| compound | symmetry | system | experiment | functional | remark | result |
|---|---|---|---|---|---|---|
| simple cubic Sb | - | relaxed from Pm-3m | - | LDA | doubtful | density of states within about 0.4 eV of the Fermi level 0.473 states/eV per atom |
| La5O9Y | P3m1 | - | - | AM05 | - | computed smallest direct gap 3.843 eV |
| beta-Ge3N4 | P63/m | ε_biax = -1% in the (0001) plane | - | BLYP | - | hole mass (harmonic mean over directions) 1.794 m_e |
| Ti2N2O | Cmc21 | -1% uniaxial strain along [001] | - | SevenNet-0 (machine-learned potential) | - | volume 16 Å³/atom |
| Au4Cl3N3 | C2 | +1% strain applied along the [010] axis | - | PBEsol | - | volume 19 Å³/atom |
| InN5Sc4 | R-3m | ε_biax = -1.5% in the (0001) plane | - | PET-MAD-S 1.6 (machine-learned potential) | - | volume 11 Å³/atom |
| In3GaSb2As2 | Pmm2 | - | - | PET-MAD-S 1.6 (machine-learned potential) | - | formation energy -0.3 eV/atom |
| MoN2Ti | Pmm2 | - | - | LDA | - | lowest optical phonon at the zone centre (negative if imaginary) 264.5 cm⁻¹ |
| Cd2N2Zn | I4/mmm | +1.5% uniaxial deformation along [110], cell otherwise fixed | - | PET-OMAD-S (machine-learned potential) | - | energy relative to the unstrained cell 1.455 meV/atom; uniaxial stress, positive in tension 2.123 GPa |
| Pb3Zr2TiO9 | Amm2 | at 2 GPa | - | PBE | - | lattice constant a 4.073 Å; lattice constant b 17.45 Å; lattice constant c 5.932 Å; density 7.845 g/cm³; mean distance to the nearest neighbour 2.072 Å; shortest distance from O to its first shell of neighbours 1.857 Å |
| In4NSb3 | P-43m | - | - | rVV10 | - | density of states within about 0.2 eV of the Fermi level 0.445 states/eV per atom |
| GeNi2PdSi4 | Pm | - | - | PBE | - | computed band gap 0.0 eV |
| InGaSe2 | - | sheet, -1.6% uniaxial strain in its plane, at right angles to a shortest lattice vector | - | PET-OMat-S (machine-learned potential) | without LO-TO splitting | highest zone-center phonon 255 cm-1 |
| NbWTaS6 | - | sheet | - | PBE | - | work function 5.8 eV |
| Se4TiZr | I-4m2 | (001) biaxial strain, ε∥ = +4.5%, ε⊥ = 0 | - | LDA | doubtful | density of states within about 0.2 eV of the Fermi level 0.195 states/eV per atom |
| HgMg3S2Se2 | P3m1 | ε_biax = -3% in the (11-20) plane | - | GW (G₀W₀@PBE) | - | computed smallest direct gap 1.850 eV |
| CdNi2O4 | Fd-3m | ferromagnetically ordered | - | r2SCAN | - | formation energy -1.1 eV/atom |
| Ti3NbB4 | Pm | - | - | PBEsol | - | computed band gap 0.0 eV |
| BaBr2Na4S2 | P4/mmm | - | - | PBEsol | without LO-TO splitting | highest zone-center phonon 306 cm-1 |
| Ge3Si | P-4m2 | (100) biaxial strain, ε∥ = -3%, ε⊥ = 0 | - | Tersoff (force field) | without LO-TO splitting | highest zone-center phonon 469 cm-1 |
| Al3GaN4 | P-43m | ε_biax = -2% in the (001) plane | Al0.75Ga0.25N (alloy, wurtzite, P63mc): band gap = 5.25 eV (film, 300 K, deep-UV photoluminescence) | PBE | - | computed smallest direct gap 3.332 eV |
| Al2GaGeMn2 | P4mm | ε_biax = +1.6% in the (001) plane | - | PBE | - | magnetic moment 0.6 μB/atom |
| GeO4Ti | Cmmm | - | - | SevenNet-0 (machine-learned potential) | - | bulk modulus 191 GPa |
| GaMg3O6Sc | R3m | - | - | r2SCAN | - | electron effective mass 0.51 m_e |
| AlB3N4 | C2/m | ε_biax = -0.5% in the (001) plane | - | r2SCAN+rVV10 | doubtful: the cell may not be fully relaxed | electron effective mass 0.88 m_e |
| AlAs2In6P5 | I4mm | - | - | PBEsol | - | formation energy -0.1 eV/atom |
| Fe8Hf3Nb | P3m1 | - | - | SCAN | - | computed band gap 0.0 eV |
| rocksalt NV | Fm-3m | - | shear modulus = 142 GPa (NaCl type), Young's modulus = 357 GPa (NaCl type); NV (cubic, Fm-3m): C12 = 142 GPa (epitaxial single-crystal film on MgO(001), 2.6 um thick, SAW velocity directional variation), C44 = 138 GPa (epitaxial single-crystal film on MgO(001), 1.2 um thick, SAW velocity directional variation) | PBE | - | density of states within about 0.2 eV of the Fermi level 0.857 states/eV per atom; mean Fermi velocity 4.187 10⁵ m/s; shear modulus (Hill average) 161.4 GPa; Young's modulus (Hill average) 413.7 GPa; elastic constant C12 167.4 GPa; elastic constant C44 129.9 GPa |
| cubic HfO2 | - | - | a = 5.12 Å (fluorite) | PBEsol | doubtful | mean distance to the nearest neighbour 2.174 Å; lattice constant a 5.020 Å; mean distance from the Hf site to its 8 nearest neighbours 2.174 Å |
| Br2CdCl4Cs2Sn | I4/mmm | - | - | PBEsol | - | electron effective mass 0.29 m_e |
| C2NbTi | R-3m | - | - | PBE | - | formation energy -0.8 eV/atom |
| Hg6S2SeTe3 | Cm | (001) biaxial strain, ε∥ = +2%, ε⊥ = 0 | - | LDA | - | energy relative to the unstrained cell 7.804 meV/atom; mean in-plane stress, positive in tension 2.070 GPa |